| compound | space group | case | functional | remark | result | lab value |
|---|---|---|---|---|---|---|
| RuNiSi2 | No. 4 | +0.8% uniaxial strain along [001] | PBEsol | - | strain energy 0.550 meV/atom; uniaxial stress σ (positive in tension) 1.942 GPa | - |
| Sc2RuFeO6 | No. 146 | - | PBE | doubtful: the cells may be in different spin or electronic states, so their differences needn't come from the stated change | density of electronic states g(E) within roughly 0.2 eV on either side of the Fermi level 0.533 states/eV per atom; spin polarization near E_F 60.38 % | - |
| ordered Mg0.5Zn0.5O | No. 59 | -2% biaxial strain in the (010) plane | PBEsol | - | softest optical mode frequency at q = 0 (negative if unstable) 146.2 cm-1; average high-frequency dielectric constant 4.031 | - |
| Cs2RbSn3I9 | No. 164 | - | r2SCAN | - | computed E_g (direct) 0.447 eV | - |
| SbTe2 | - | sheet | PBEsol | - | E_vac − E_F 5.05 eV | - |
| simple cubic Sn | - | - | PET-OMat-S (machine-learned potential) | - | V/N 29.4 Å³ per atom | Sn (I41/amd): volume 27.06 Å³/atom (298 K, diffraction) |
| Fe2Pt3Ni3 | No. 115 | - | vdW-DF-cx | - | net spin moment 1.17 μB/atom | - |
| Ge3Si3N8 | Cc | - | HSE06+D3(BJ) | - | computed E_g (direct) 5.029 eV | - |
| H2FeO2 | - | sheet, -0.5% biaxial strain in its plane | r2SCAN | - | maximum site-projected spin moment 3.671 Bohr magnetons | - |
| Zr2TaNb2N5 | R3m | -0.75% biaxial strain in the (0001) plane | PET-MAD-S 1.6 (machine-learned potential) | - | V/N 11.3 Å³ per atom | - |
| cubic GaN | - | - | r2SCAN | - | ΔE_f -0.61 eV atom⁻¹ | GaN (P63mc): formation enthalpy -160 kJ/mol |
| ordered MnSe0.25Te0.75 | No. 99 | - | SevenNet-l3i5 (machine-learned potential) | not the ground state; doubtful: it includes the strain energy of another functional's geometry | ΔE_f -0.14 eV atom⁻¹ | - |
| ordered Ga0.5Al0.5As | No. 156 | P3m1 order with 50% unlike pairs | PBE | - | V/N 23.7 Å³ per atom | - |
| Pd3Au3Sn2 | No. 187 | - | MACE-MPA-0 (machine-learned potential) | without LO-TO splitting | top zone-centre optical mode 143 cm-1 | - |
| Ti6AlSiC4 | No. 187 | - | r2SCAN | doubtful: it includes the strain energy of another functional's geometry | ΔE_f -0.93 eV atom⁻¹ | - |
| CoZnTe2 | R3m | +3% uniaxial strain along [1-100] | PBEsol | - | a-axis length 4.216 angstrom; cell parameter along the c axis 20.15 angstrom; ρ 6.238 g cm⁻³; average nearest-neighbor distance ⟨d_NN⟩ 2.508 angstrom; shortest bond length from Te to its first coordination sphere 2.476 angstrom; d_max from Te to its first coordination shell 2.633 angstrom | - |
| MnTiO2Br2 | Pmm2 | -1% biaxial strain in the (001) plane | r2SCAN | - | net spin moment 0.83 μB/atom | - |
| NiAs2 | No. 225 | +1% uniaxial strain along [110] | PBE | - | density of electronic states g(E) within roughly 0.2 eV on either side of the Fermi level 0.328 states/eV per atom; avg. Fermi velocity v_F 5.444 10⁵ m/s; strain energy -0.575 meV/atom; uniaxial stress σ (positive in tension) 0.594 GPa | - |
| Ti2Pt2AlP | No. 160 | - | r2SCAN | - | average electron effective mass 0.58 mₑ | - |
| In2GaPAs2 | No. 115 | - | HSE06@PBE | - | computed E_g (direct) 0.770 eV | - |
| ordered InSe0.625S0.375 | No. 156 | - | PBE+D3(BJ) | - | computed E_g (direct) 0.364 eV | - |
| MoSeS | No. 12 | -1% biaxial strain in the (100) plane | r²SCAN+rVV10 | doubtful | average electron effective mass 0.56 mₑ | - |
| CO2 | P3121 | at 4 GPa | MACE-MPA-0 (machine-learned potential) | - | V/N 7.2 Å³ per atom | CO2 (Pa-3) at ambient pressure: volume 14.82 Å³/atom (150 K, diffraction) |
| ordered Hf0.5Zr0.5SSe | - | sheet | PBE | - | electron affinity 5.26 eV | - |
| ordered SnZr0.5Ti0.5O3 | No. 99 | - | LAK | - | hole eff. mass (directional harmonic avg.) 0.573 mₑ | - |
| HfNbB2 | Pmn21 | - | LDA | doubtful: it includes the strain energy of another functional's geometry | ΔE_f -0.80 eV atom⁻¹ | - |
| Mg5ZnO6 | No. 65 | at 8 GPa | PBEsol+D3(BJ) | - | average electron effective mass 0.33 mₑ | - |
| SnGeSi2O8 | Pm | -1.5% biaxial strain in the (100) plane | r2SCAN | - | V/N 9.1 Å³ per atom | - |
| FeNiB2 | No. 74 | +3% biaxial strain in the (001) plane | PBEsol | - | net spin moment 0.19 μB/atom | - |
| Sr2PbSnO6 | I4/m | - | PBE | without LO-TO splitting | top zone-centre optical mode 646 cm-1 | - |
| 1T-SnSe2 | - | -2.25% uniaxial strain along [0001] | HSE06 | - | computed E_g (direct) 1.175 eV | unstrained SnSe2 (CdI2 type (C6), P-3m1): smallest direct gap 1.62 eV (direct transition, optical absorption) |
| Y2ScGaN4 | R3m | - | SCAN | doubtful: it includes the strain energy of another functional's geometry | ΔE_f -1.52 eV atom⁻¹ | - |